DFT results

| crystal | symmetry | system | method | result | measured |
|---|---|---|---|---|---|
| DyMgPd$_{2}$ | No. 225 | - | DFT-r2SCAN | Dy-d PDOS at E$_{F}$ 0.84 per eV per Dy atom | - |
| Li$_{2}$CrVO$_{4}$ | No. 166 | - | spin-polarised G₀W₀@r²SCAN | G0W0 quasiparticle energy of the lowest unoccupied d level measured from E$_{C}$ (r2SCAN start) 0.00 eV | - |
| TmHfNi$_{4}$ | No. 216 | - | DFT-r2SCAN | heat of formation -0.43 eV/atom | - |
| BaZr(BO3)2 | R-3m | - | DFT-HSE06 | average volume per atom 13.2 Å^3/atom | BaZr(BO3)2 (R3c): volume 13.07 Å³/atom (diffraction) |
| NaSb | No. 14 | - | DFT-HSE06 | average volume per atom 29.8 Å^3/atom | volume 29.80 Å³/atom (diffraction) |
| YZnSn$_{2}$ | No. 129 | - | DFT-r2SCAN | mass density 6.99 g/cc; signed distance to the hull of all other phases (positive above) 32 meV/atom; E$_{coh}$ 3.51 eV/atom; DOS at the Fermi level 0.39 per eV per atom | - |
| spinel ZnCo$_{2}$S$_{4}$ | - | - | DFT-r2SCAN | mass density 4.70 g/cc; E$_{coh}$ 3.89 eV/atom | - |
| RhF$_{7}$ | No. 44 | - | DFT-r2SCAN | net magnetization 0.00 μB/atom | - |
| normal spinel Mg$_{2}$TiO$_{4}$ | No. 227 | - | an optimally tuned hybrid (PBE-based) | theoretical difference between the minimum direct gap and the fundamental gap with the optimally tuned hybrid functional 0.00 eV; SR exact-exchange weight from optimal tuning 27.8 %; second central moment of the Wannier function used in the tuning procedure 0.96 Å² | - |
| BaS2 | C2/c | - | r²SCAN+rVV10 | average volume per atom 29.2 Å^3/atom | volume 29.04 Å³/atom (diffraction) |
| Lu$_{2}$Ni$_{2}$In | No. 65 | - | DFT-r2SCAN | modulus of rigidity 44 GPa; elastic modulus (E) 113 GPa | - |
| NaFe$_{4}$Nb$_{3}$O$_{12}$ | No. 1 | - | r²SCAN+U | heat of formation -2.30 eV/atom | - |
| Li$_{2}$(IO$_{3}$)$_{2}$(O$_{2}$) | No. 1 | gap: HSE06, wavelength: 589, thickness: 500 | r²SCAN with independent particles and HSE06's gap, at 589 nm | real refractive index (589 nm) 1.78; birefringence (λ = 589 nm) 0.178 | - |
| Y$_{2}$NCl$_{3}$ | No. 11 | - | DFT-HSE06 | theoretical bandgap 4.23 eV | - |
| CuCdCl$_{4}$·4H$_{2}$O | No. 2 | - | r²SCAN+rVV10 | current spin polarization P (maximized over direction) 0.0 %; maximum altermagnetic spin splitting 0.00 eV; average altermagnetic spin splitting 0.000 eV | - |
| Ta2Co2NiSi | Ama2 | - | DFT-r2SCAN | mass density 12.46 g/cc; signed distance to the hull of all other phases (positive above) 28 meV/atom; E$_{coh}$ 6.21 eV/atom; DOS at the Fermi level 0.76 per eV per atom | - |
| Hf2GeO6 | P42/mnm | - | DFT-PBE | net magnetization 0.00 μB/atom | - |
| KCl$_{3}$ | No. 49 | - | DFT-HSE06 | theoretical bandgap 3.13 eV | - |
| K$_{3}$MnO$_{3}$Br | No. 176 | - | DFT-r2SCAN | maximum atomic magnetic moment μ$_{max}$ 2.41 μB; saturation magnetisation μ_0M_s 0.00 T; energy change from FM to the most stable non-FM ordering -162.7 meV per magnetic atom | - |
| CoNiH2 | P4/mmm | no spin | DFT-r2SCAN | mass density 8.11 g/cc; E$_{coh}$ 3.36 eV/atom; DOS at the Fermi level 1.27 per eV per atom | - |
| Cs4Ni3IrO8 | C2/m | - | DFT-r2SCAN | heat of formation -1.26 eV/atom | - |
| Li$_{4}$Al$_{3}$F$_{13}$ | No. 215 | - | DFT-PBE | mass density 1.09 g/cc; signed distance to the hull of all other phases (positive above) 83 meV/atom; E$_{coh}$ 4.83 eV/atom | - |
| perovskite SrTaO$_{2}$N | - | - | DFT-HSE06 | net magnetization 0.00 μB/atom | - |
| ordered MoSb$_{0.25}$As$_{0.75}$ | No. 6 | - | DFT-r2SCAN | average volume per atom 17.1 Å^3/atom | - |
| GePH$_{2}$ | No. 5 | - | DFT-HSE06 | theoretical bandgap 3.56 eV | - |
| CaReB4 | Cmmm | - | DFT-PBE | bulk modulus K 202 GPa | - |
| MnTiI$_{5}$ | No. 12 | - | r²SCAN+U+rVV10 | mass density 4.93 g/cc; signed distance to the hull of all other phases (positive above) 7 meV/atom | - |
| NaB$_{3}$O$_{5}$ | No. 4 | - | a learned potential, Reuss's bound at 300 K, on a structure that the potential relaxed and DFT didn't | bulk modulus in the Reuss approximation at room temperature computed with a machine-learned force field 58.2 GPa | - |
| RbGaRh$_{2}$Se$_{6}$ | No. 12 | - | r²SCAN+rVV10 | net magnetization 0.00 μB/atom | - |
| ZrCl3 | P6322 | - | r²SCAN+rVV10 | theoretical bandgap 0.00 eV | - |
| Ti$_{2}$Rh$_{4}$AlGe | No. 129 | - | DFT-r2SCAN | heat of formation -0.94 eV/atom | - |
| V2Ru2C | P63/mmc | - | DFT-r2SCAN | maximum atomic magnetic moment μ$_{max}$ 0.44 μB; saturation magnetisation μ_0M_s 0.22 T; unsigned degree of spin polarisation at E$_{F}$ 10 %; energy change from FM to the most stable non-FM ordering 2.5 meV per magnetic atom | - |